{"compound": "cubic GeS", "space_group": "Fm-3m", "system": "pressure: 2 GPa", "method": "rev-vdW-DF2", "cell volume per atom [Å^3/atom]": 19.2, "observed": "GeS (Pnma) at ambient pressure: volume = 20.54 Å³/atom (diffraction)"}
{"compound": "Cs2Rb2AgAuP2", "space_group": "C2", "system": "+1.2% [010]/[100] shear strain", "method": "DFT (r2SCAN)", "hole effective mass mh* harmonically averaged over directions [m₀]": 1.726, "energy relative to the unstrained structure [meV/atom]": 0.052, "σ_shear [GPa]": 0.037}
{"compound": "HgBe7S5Se3", "space_group": "P3m1", "method": "r2SCAN+rVV10", "calculated minimum direct energy gap [eV]": 1.440}
{"compound": "BaCaMn4As4", "space_group": "Pm", "system": "(001) biaxial strain, ε = +2%", "method": "DFT (r2SCAN)", "calculated bandgap energy [eV]": 0.00}